| compound | space group | system | method | remark | result | experiment |
|---|---|---|---|---|---|---|
| Hf3ZrCN3 | Pmm2 | - | GGA-PBEsol | - | unit-cell parameter a 3.210 Å; b 4.526 Å; lattice parameter c 6.429 Å | - |
| In2S2Se | C2 | (100) surface, 9.9 Å film | rVV10 | doubtful: it includes the strain energy of another functional's geometry | specific surface energy 0.47 J m⁻² | - |
| WGeSi | I4mm | (110) surface, 11.5 Å film | GGA-PBEsol | - | specific surface energy 2.25 J m⁻² | - |
| ordered CuIn0.5Al0.5O2 | P-3m1 | (10-10) surface plane, 10.8 Å film | GGA-PBE | - | specific surface energy 0.39 J m⁻² | - |
| SSnTe | P3m1 | sheet, 3 layers | PBE+D3(BJ) | - | cleavage energy E_cl 0.42 J m⁻² | - |
| R8 Si | R-3 | neutral Si vacancy (site 2 of 2), 32-atom cell, from the pure elements | Tersoff (force field) | - | defect formation energy 3.74 eV | - |
| Rh3W | P6_3/mmc | - | PET-OMAD-S (machine-learned potential) | - | volume 13.9 Å^3/atom | volume 14.00 Å³/atom (diffraction) |
| ordered Hf0.5Zr0.5C | P4/mmm | (110) surface plane, 9.4 Å film | LDA | - | calculated energy gap 0.00 eV | - |